Calculated properties

| crystal | symmetry | case | experimental value | functional | remark | V/N [Å3/atom] |
|---|---|---|---|---|---|---|
| LiIrAl2 | Fm-3m | - | volume 13.54 Å³/atom (diffraction) | DFT (PBE) | - | 13.9 |
| Fe5CoNi2B8 | Pm | - | - | rSCAN | doubtful | 8.0 |
| Sr3Ti4Mn2O15 | C2/m | - | - | PBE+U | - | 12.4 |
| InGaAs2 | P3m1 | - | - | MS2 | - | 25.6 |
| GeSiC2 | P3m1 | - | - | MACE-MPA-0 (machine-learned potential) | - | 11.5 |
| HfSi4C5 | P3m1 | - | - | GFN1-xTB (tight binding) | - | 12.3 |
| cubic ZrO2 | Fm-3m | under an applied pressure of 6 GPa | ZrO2 (Fm-3m) at ambient pressure: volume 10.99 Å³/atom (diffraction) | MACE-MPA-0 (machine-learned potential) | - | 11.2 |
| ZrSSe | P3m1 | - | - | DFT-LDA | - | 22.2 |
| InGa3O6 | R3 | ε_biax = -1.5% in the (0001) plane | - | DFT-LDA | - | 10.0 |
| Mg3ZnO4 | P-6m2 | - | - | PW91 | - | 11.4 |
| NaCrSe2 | C2/m | under an applied pressure of 3 GPa | NaCrSe2 (R-3m) at ambient pressure: volume 20.50 Å³/atom (300 K, diffraction) | PET-OMat-S (machine-learned potential) | not the ground state | 19.9 |
| TaWS4 | P-6m2 | ε_biax = -2% in the (0001) plane | - | PBE+D3(BJ) | - | 17.5 |
| HfNbSn2O8 | P-4m2 | - | - | MACE-MPA-0 (machine-learned potential) | - | 11.8 |
| Sn4GeSTe4 | R3m | ε_biax = +3% in the (11-20) plane | - | PET-OMat-S (machine-learned potential) | - | 31.9 |
| tetragonal SrZrO3 | I4/mcm | uniaxial [001] strain of -1.6% | unstrained SrZrO3 (Pnma): volume 13.79 Å³/atom (diffraction) | rigid-ion Morse (force field) | - | 14.0 |
| BaCaTi2O6 | P4mm | uniaxial [110] strain of -1% | - | rigid-ion Morse (force field) | doubtful: it relaxed to a cell whose proportions differ from the given one's by over 8% | 12.1 |
| Ti3CuAl2 | P2/m | ε_biax = -1% in the (001) plane | - | MACE-MPA-0 (machine-learned potential) | - | 15.4 |
| Ti3O5 | C2/m | +1% biaxial strain in the (100) plane | unstrained Ti3O5 (C2/m): volume 10.93 Å³/atom (diffraction) | DFT (PBEsol) | - | 10.8 |
| Cs3FeCo2F9 | P63/mmc | - | - | PBE+U | - | 16.7 |
| Ag2PbAsI | P3m1 | - | - | r2SCAN+rVV10 | - | 27.4 |
| Na2TaBiO6 | P4/mmm | - | - | MACE-MPA-0 (machine-learned potential) | - | 13.7 |
| Sn6As3I2Cl | C2/m | under an applied pressure of 1 GPa | - | DFT (PBE) | - | 29.7 |
| BaPbTi2O6 | P4mm | - | - | SevenNet-l3i5+D3(BJ) (machine-learned potential) | - | 12.9 |
| CsSb2Se6 | Fd-3m | - | - | SevenNet-0 (machine-learned potential) | - | 33.1 |